Simulation summary

Formula  Space group  System  Method  Remark  Computed Eg [eV]  lab value
Bi₄SnS₇  #8  ε_[100] = -3%, uniaxial  B3PW91  -  1.24  -
chromium diarsenide  #187  -  DFT (LDA)  -  0.00  -
Bi₂Zr₃Sb  #63  -  SOGGA  -  0.00  -
AlGaHg₂Cl₄  #8  -  DD-r²SCANH  -  1.62  -
Ag₃CuSi₂Se₆  #1  under 6 GPa  DFT-PBEsol  -  0.44  -
gallium(III) sulfide  #166  -  M08-SO  -  3.30  Ga2S3 (monoclinic, Cc): band gap 3.05 eV (single crystal, 300 K, thermoreflectance)
Al₆NPAs₄  #6  -  MS2  -  0.25  -
CaGe₄O₉  #5  ε_biax = +1% in the (010) plane  HSEsol  -  4.94  -
AgLi2InF6  R3  on the lattice of NaLi2InF6  GW (G0W0@r²SCAN)  -  5.30  -
Sr12Si3GeO4  Pm  +3% uniaxial strain along [001]  rSCAN  -  0.65  -
Sc₂AgCuS₃Te  #8  -  hybrid DFT (HSE06)  -  2.03  -
Al₅IrTa₂  #12  ε_[010] = +2.4%, uniaxial  hybrid DFT (HSE06)  -  0.00  -
La₈P₄Se₂S  #12  uniaxially strained by -2.4% along [010], zero transverse strain  hybrid DFT (HSE06)  -  0.00  -
Mg₅CaAs₄  #164  +2% (0001) biaxial strain, out-of-plane dimension fixed  hybrid DFT (HSE06)  -  1.50  -
half-Heusler SnAuSc  #216  -  DFT-PBEsol  doubtful: the gap is so narrow that the bands may be crossed or inverted  0.14  -
PdTe₂Br₆  #2  -  r²SCAN+D3(BJ)  -  1.24  -